Simulation summary

Compound  Space group  System  Method  Remark  Result  observed
VCu3  Fm-3m  -  DFT (r2SCAN)  -  density of states within about 0.2 eV of the Fermi energy 0.534 states/eV per atom; average Fermi velocity 2.937 10⁵ m/s  -
intermetallic VIr$_{2}$Rh  P4/mmm  -  DFT (PBEsol)  -  incompressibility 333 GPa  -
ZnSnAsSb  R3m  -  PBEsol+D3(BJ)  -  calculated energy band gap 0.00 eV  -
ZnPS$_{3}$  R$\bar{3}$  -  PBEsol+D3(BJ)  -  average volume per atom 18.3 Å3/atom  -
rutile GeO2  P42/mnm  -  AM05  without LO-TO splitting  top zone-centre optical mode 808 cm^-1  highest zone-centre phonon 870 cm⁻¹ (rutile, single crystal, nonpolarized backscattering Raman)
Hf$_{2}$PtS$_{5}$Se  P3m1  +2% strain along the [1$\bar{1}$00] axis, no transverse cell relaxation  PET-MAD-S 1.6+D3(BJ) (machine-learned potential)  -  strain energy 3.908 meV atom⁻¹; uniaxial stress (+ tensile, − compressive) 2.910 GPa  -
intermetallic Mg$_{2}$Pd$_{3}$Sn  P$\bar{3}$m1  -  PET-OMat-S (machine-learned potential)  -  incompressibility 102 GPa  -
Sn2Ge3SeTe4  R3m  -2.4% biaxial strain in the (11-20) plane, other dimensions held  hybrid DFT (HSE06)  -  calculated minimum vertical band gap 0.523 eV  -
SnIn4Se7  P-3m1  -  r2SCAN+rVV10  -  density ρ 6.101 g/cm³; average distance from each atom to its closest neighbor 2.748 Å; lattice parameter a 3.996 Å; cell length c 22.26 Å; avg. NN distance at the In site (6 neighbors) 2.805 Å  -
Ba$_{2}$PtO$_{4}$ (barium platinum oxide)  Pbam  -  WC  doubtful: it includes the strain energy of another functional's geometry  enthalpy of formation -1.78 eV per atom  -
CdHg3TeSe3  Cm  -  PET-OMat-S (machine-learned potential)  -  Voigt–Reuss–Hill shear modulus 14.31 GPa; Hill-averaged Young's modulus 38.30 GPa; maximum phonon frequency at Γ (simulation cell) 165.3 cm^-1; excess enthalpy over a mechanical mixture of I$\bar{4}$2m CdHg$_{3}$Se$_{4}$ and I$\bar{4}$2m CdHg$_{3}$Te$_{4}$ 4.040 meV atom⁻¹; isotropic Poisson ratio (VRH) 0.339; longitudinal wave speed c$_{L}$ in a polycrystal 2.898 km/s  -
intermetallic Ru$_{2}$CuAl$_{3}$  Cmmm  -  HISS  -  density of states within about 0.2 eV of the Fermi energy 0.173 states/eV per atom; Voigt–Reuss–Hill shear modulus 128.6 GPa; Hill-averaged Young's modulus 317.6 GPa; isotropic Poisson ratio (VRH) 0.235; longitudinal wave speed c$_{L}$ in a polycrystal 7.067 km/s; shear sound speed (polycrystalline) 4.162 km/s  -
intermetallic NbIr$_{2}$  I4$_{1}$/amd  -  PBEsol+DMFT  -  highest long-lived on-site d-electron moment in the paramagnetic (PM) phase 0.143 Bohr magnetons; maximum short-time (τ = 0) d-shell moment 1.754 Bohr magnetons; quasiparticle mass renormalization 1.058  -
MgCN2  R-3m  +1.5% biaxial strain in the (0001) plane  DFT (r2SCAN)  -  strain energy 2.315 meV atom⁻¹; mean in-plane stress σ$_{∥}$ (positive = tensile) 2.634 GPa  -
intermetallic TaNi$_{3}$  Pm$\bar{3}$n  -  PET-OMat-S (machine-learned potential)  -  enthalpy of formation -0.27 eV per atom  -
ordered Mg$_{0.5}$Cd$_{0.5}$Pt  I4/mmm  -  DFT (PBEsol)  -  incompressibility 155 GPa  -
KH$_{2}$PO$_{3}$S  Cm  -  DFT (r2SCAN)  -  enthalpy of formation -1.66 eV per atom  -
zinc aluminate  Cmcm  -  DFT (r2SCAN)  -  enthalpy of formation -2.73 eV per atom  ZnAl2O4 (cubic, Fd-3m): formation enthalpy -2071.1 kJ/mol (298 K)
BaCa3Si8  R32  -  DFT (r2SCAN)  -  average volume per atom 22.5 Å3/atom  -
MgLa$_{3}$O (magnesium lanthanum oxide)  Pm$\bar{3}$m  -  DFT (r2SCAN)  -  intrinsic resistivity at 300 K 26.2 μΩ-cm  -
CsAgHfF$_{6}$ (cesium silver hafnium fluoride)  P312  strained +2.25% in shear between [1$\bar{1}$00] and [11$\bar{2}$0]  hybrid DFT (HSE06)  without LO-TO splitting  top zone-centre optical mode 576 cm^-1  -
ordered Ti$_{2}$Sn$_{0.5}$Ge$_{0.5}$AsTe$_{2}$  I$\bar{4}$2m  -  rVV10  -  average volume per atom 21.4 Å3/atom  -
YAuSi (yttrium gold silicide)  P$\bar{6}$m2  -  SevenNet-l3i5 (machine-learned potential)  -  incompressibility 87 GPa  -
CuAgZnSiSTe$_{3}$  P1  +1.6% (001) biaxial strain  hybrid DFT (HSE06)  without LO-TO splitting  top zone-centre optical mode 439 cm^-1  -